Simulation summary

Within EAM (force field), tetragonal Fe2Co3Ni3 (space group P4mm, tetragonal) is found to have an elastic constant C44 of 107.3 GPa. Within PBEsol, orthorhombic Ti2NbMo3 (space group Cmmm, orthorhombic) (-2.4% biaxial strain in the (001) plane) is found to have a lattice constant a of 3.092 Å, a lattice constant b of 4.462 Å, a lattice constant c of 13.40 Å, a density of 8.563 g/cm³, a mean distance to the nearest neighbour of 2.691 Å and a shortest distance from Ti to its first shell of neighbours of 2.682 Å. Within MACE-MPA-0 (machine-learned potential), tetragonal Rb2PtH4 (space group I4/mmm, tetragonal) (on the lattice of K2PtH4) is found to have a bulk modulus of 27 GPa. Within GW (G0W0 from PBE), trigonal ordered In0.75Ga0.25Se0.75S0.25 (space group P3m1, trigonal) (+3% biaxial strain in the (0001) plane) (remark: doubtful: the gap is so narrow that the bands may be crossed or inverted) is found to have a calculated band gap of 0.07 eV. Within r²SCAN, AgInSn2 (space group P-6m2) (-3% uniaxial strain along [11-20], other dimensions held) is found to have a calculated band gap of 0.00 eV. rhombohedral ordered InSe0.5S0.5 (space group R3m, rhombohedral) was studied in PBE+D3(BJ), where its lowest optical phonon at the zone centre (negative if imaginary) equals 41.52 cm⁻¹. B2 NiGa (space group Pm-3m, cubic) was studied in RPBE, where its energy of formation equals -0.34 eV/atom. When it is measured, the formation enthalpy is -91 kJ/mol (B2). SnSi3 (space group Fmm2) (+3% uniaxial strain along [001]) was studied in LDA, where its calculated band gap equals 0.00 eV. Within PBE, monoclinic InHgAsS3 (space group Cc, monoclinic) is found to have a lattice constant a of 7.056 Å, a lattice constant b of 11.73 Å, a lattice constant c of 8.226 Å, a density of 5.069 g/cm³, a mean distance to the nearest neighbour of 2.430 Å and a β of the conventional cell of 110.6 °. GaAs (space group F-43m) (on the lattice of GaP) was studied in PBE, where its mean electron mass equals 0.06 m_e. Experiment gives unstrained GaAs (F-43m) an electron mass of 0.067 m_e (bulk). Within PET-OMAD-S (machine-learned potential), rhombohedral GeHf3C3Sn (space group R3m, rhombohedral) is found to have an energy of formation of 0.13 eV/atom. Within HSE06@PBE, a 2D sheet of ordered W0.5Mo0.5S2 (-1% biaxial strain in its plane) is found to have a calculated band gap of 2.35 eV. Within r²SCAN, orthorhombic ordered Cd0.8Zn0.2Te (space group Imm2, orthorhombic) (-3% biaxial strain in the (001) plane) is found to have a volume of 33.0 Å³/atom. Within r²SCAN, trigonal SnSi5 (space group P3m1, trigonal) is found to have a calculated smallest direct gap of 0.697 eV. hexagonal Sb2AlP3 (space group P-6m2, hexagonal) was studied in WC, where its volume equals 25.1 Å³/atom. Within PBEsol, rhombohedral ordered LiCd0.5Zn0.5F3 (space group R3, rhombohedral) (-0.5% biaxial strain in the (11-20) plane) is found to have a lattice constant c of 14.02 Å, a density of 4.596 g/cm³, a mean distance to the nearest neighbour of 1.968 Å, a shortest distance from Li to its first shell of neighbours of 1.917 Å, a longest distance from Li to its first shell of neighbours of 2.185 Å and a strain normal to the (11-20) plane of 0.376 %. Within EAM (force field), orthorhombic CoPtNi2 (space group Pmmm, orthorhombic) is found to have a bulk modulus of 196 GPa. Within PBE+D3(BJ), tetragonal lithium indium oxide (LiInO2) (space group P4/nmm, tetragonal) (-1.5% biaxial strain in the (001) plane) is found to have a lowest optical phonon at the zone centre (negative if imaginary) of 61.87 cm⁻¹. Within PBEsol, tetragonal ordered W0.5Mo0.5O3 (space group P4mm, tetragonal) (+2% biaxial strain in the (001) plane) is found to have a lattice constant a of 5.410 Å, a lattice constant c of 3.902 Å, a density of 5.464 g/cm³, a mean distance to the nearest neighbour of 1.838 Å, a shortest distance from O to its first shell of neighbours of 1.726 Å and a longest distance from O to its first shell of neighbours of 1.928 Å. Within r²SCAN, monoclinic Sn2Ge3Si7 (space group Cm, monoclinic) (+1.5% uniaxial strain along [001]) is found to have a volume of 23.0 Å³/atom. orthorhombic CuBiSCl2 (space group Cmcm, orthorhombic) (-2% uniaxial strain along [100]) was studied in PBE+D3(BJ), where its volume equals 21.2 Å³/atom. In experiments on unstrained CuBiSCl2 (Cmcm), the volume is 21.81 Å³/atom (diffraction). orthorhombic GeSi11 (space group Pmm2, orthorhombic) (+3% uniaxial strain along [010], other dimensions held) was studied in GFN1-xTB (tight binding) (remark: doubtful), where its mean electron mass equals 0.40 m_e. Within PBE+D3(BJ), monoclinic ordered MoS0.75Se1.25 (space group Cm, monoclinic) is found to have a calculated band gap of 0.70 eV. hexagonal ordered Hg0.5Zn0.5S (space group P63mc, hexagonal) was studied in PBEsol, where its elastic constant C13 equals 48.74 GPa, its elastic constant C33 equals 123.7 GPa, its elastic constant C44 equals 20.77 GPa, its Poisson's ratio (Hill average) equals 0.347, its longitudinal speed of sound in a polycrystal equals 3.966 km/s and its transverse speed of sound in a polycrystal equals 1.917 km/s. orthorhombic Sn3ZnO4 (space group Cmmm, orthorhombic) was studied in PBEsol, where its volume equals 14.1 Å³/atom. orthorhombic WFeCo2P2 (space group Pmc21, orthorhombic) was studied in vdW-DF, where its calculated band gap equals 0.00 eV. orthorhombic ordered Ba1.5Sr0.5ZrO4 (space group Amm2, orthorhombic) (+3% uniaxial strain along [001], other dimensions held) was studied in SevenNet-l3i5 (machine-learned potential), where its energy relative to the unstrained cell equals 8.226 meV/atom and its uniaxial stress, positive in tension equals 4.766 GPa. Within PBEsol, Laves phase CsBi2 (on the lattice of RbBi2) is found to have a bulk modulus of 36 GPa. Within PBE0@PBE, trigonal palladium thiophosphate (Pd3P2S8) (space group P-3m1, trigonal) is found to have a calculated smallest direct gap of 3.457 eV. Within PBEsol, orthorhombic FeCoMnNi (space group Pmmm, orthorhombic) (on the lattice of FeCoPtNi) is found to have a density of states within about 0.2 eV of the Fermi level of 1.604 states/eV per atom and a mean Fermi velocity of 2.173 10⁵ m/s. Pb5HgSe5Te (space group P3m1) was studied in PET-OMat-S (machine-learned potential) (remark: without LO-TO splitting), where its top optical phonon equals 142 cm-1. Within vdW-DF-cx, BiGaSb2Te6 (space group R3m) is found to have a calculated band gap of 0.00 eV.